[SevenNet-l3i5+D3(BJ) (machine-learned potential)] InAlSe3 (C2/m, monoclinic): mean atomic volume = 26 Å3/atom
[rev-vdW-DF2] Na3Ag2AuF6 (C2/m, monoclinic), biaxial ε∥ = -1.6%, (001) plane: mean atomic volume = 15 Å3/atom
[r2SCAN+D3(BJ)] PtTa2S4Se2 (C2/m): mean atomic volume = 20 Å3/atom
[DFT (LDA)] TiAuCuZn (F-43m, cubic): mean atomic volume = 14 Å3/atom
[PET-MAD-S 1.6 (machine-learned potential)] coloradoite (mercury(II) telluride): mean atomic volume = 36 Å3/atom; vs measured: volume 33.85 Å³/atom (diffraction)
[DFT (LDA)] VMnGa (I4mm, tetragonal), under uniaxial strain of -0.75% in the [001] direction: mean atomic volume = 12 Å3/atom
[DFT-PBEsol] chalcopyrite CuGaS2 (I-42d): mean atomic volume = 18 Å3/atom; vs measured: volume 18.72 Å³/atom (diffraction)
[DFT (r2SCAN)] InAl3As4 (Cm, monoclinic): mean atomic volume = 24 Å3/atom
[SG4] WCo2Ga (P4/mmm): mean atomic volume = 12 Å3/atom
[mBEEF] ScZrRuRh (F-43m, cubic): mean atomic volume = 17 Å3/atom
[DFT (r2SCAN)] PdAuAgGa (I-4m2, tetragonal): mean atomic volume = 16 Å3/atom
[mBEEF] NaLiS (F-43m, cubic): mean atomic volume = 19 Å3/atom